According to HSE06, Be1 Se1 Te2 Zn2 [P63mc] (constrained to the BeZn2STe2 lattice) has a calculated band gap of 1.90 eV. At the r2SCAN+SOC level, C1 N1 Nb1 Ru1 [Amm2] (constrained to the RuMoCN lattice) shows a calculated band gap of 0.00 eV. At the HSE06 level, Ca1 Cu1 Ir1 La1 [P3m1] shows a calculated band gap of 0.00 eV. According to HSE06, fcc Cu (+0.5% biaxial strain parallel to (110)) has a calculated band gap of 0.00 eV. Measurements on unstrained Cu (Fm-3m) find a band gap of 0 eV (a metal, no gap). According to LDA, GaAl2NP2 [P3m1] (remark: doubtful: the gap is so narrow that the bands may be crossed or inverted) has a calculated band gap of 0.07 eV. According to LDA, Nb2 Ta1 Ti1 [Pmmm] has a calculated band gap of 0.00 eV. According to DD-RSH-CAM, B3 P2 Sb1 [Imm2] (+2.4% uniaxial strain parallel to [100]) has a calculated band gap of 1.15 eV. According to HSE06, Hf1 Mg1 O6 Sc1 Y1 [R3] (-3.6% biaxial strain parallel to (0001)) has a calculated band gap of 6.35 eV. At the HSE06 level, Ag1 As1 Ca1 [P63mc] shows a calculated band gap of 0.51 eV. According to HSE06, Ta3IrGa5 [P-62m] has a calculated band gap of 0.00 eV. According to PBEsol0, As1 Ga1 Si1 Te1 [P3m1] has a calculated band gap of 1.36 eV. According to r2SCAN0, Al4 As3 P1 [Pmm2] (constrained to the Ga4PAs3 lattice) has a calculated band gap of 2.84 eV. According to HISS, Sc2GeTe [R3m] has a calculated band gap of 0.00 eV. According to HSE06, Hg3 S3 Se1 Zn1 [Pm] has a calculated band gap of 0.69 eV. At the HSE06 level, Be1 Se2 Zn1 [I-42d] (under +4.5% shear between [110] and [001]) shows a calculated band gap of 3.45 eV. According to r2SCAN+SOC, Ir1 Pt2 [I4/mmm] has a calculated band gap of 0.00 eV. At the r2SCAN+rVV10 level, Hf2 Mo1 [I4/mmm] shows a calculated band gap of 0.00 eV. According to evGW0@PBEsol, zircon-type ScVO4 [I41/amd] has a calculated band gap of 5.22 eV. In experiments on it, the optical gap is 3.49 eV (77 K, lowest band of the luminescence excitation spectrum). At the SCAN+rVV10 level, Cd1 K1 Na1 S2 [I-4m2] shows a calculated band gap of 1.89 eV. According to r²SCAN, TiNbMoSi [P4mm] has a calculated band gap of 0.00 eV. At the WC level, c-BAs shows a calculated band gap of 1.10 eV. In experiments on it, the band gap is 1.83 eV (zincblende, single crystal, UV-Vis transmission). According to rev-vdW-DF2, Ca1 Ir2 Zr2 [I4/mmm] (+3% biaxial strain parallel to (001)) has a calculated band gap of 0.00 eV. At the HSE06 level, Ca2ScNbO6 [R-3] shows a calculated band gap of 4.94 eV. According to HSE06, C4 Hf1 Nb3 Ta4 [P1] has a calculated band gap of 0.00 eV. At the HISS+SOC level, L10 VIr shows a calculated band gap of 0.00 eV. At the HSE12 level, Ag3 Cd1 [Pm-3m] (constrained to the Ag3In lattice) shows a calculated band gap of 0.00 eV. At the HSE06 level, Ag1 Ga1 O8 Se2 [C2/m] (-3% (001) biaxial strain, out-of-plane dimension fixed) shows a calculated band gap of 3.26 eV. At the HSE06 level, In7As2P5 [R3m] shows a calculated band gap of 0.94 eV. According to HSE06, Ni5 V1 [C2/m] (+0.5% uniaxial strain parallel to [001]) has a calculated band gap of 0.00 eV. At the GGA-PBEsol level, Ge4 Sn1 [R3m] (-0.8% uniaxial strain parallel to [0001]) shows a calculated band gap of 0.00 eV. According to PBE0, Al1 N2 Sc1 [I41/amd] (-0.75% biaxial strain parallel to (001)) has a calculated band gap of 2.78 eV. According to HSE06+D3, Zn2Al2S2Se3 [P-3m1] has a calculated band gap of 1.29 eV.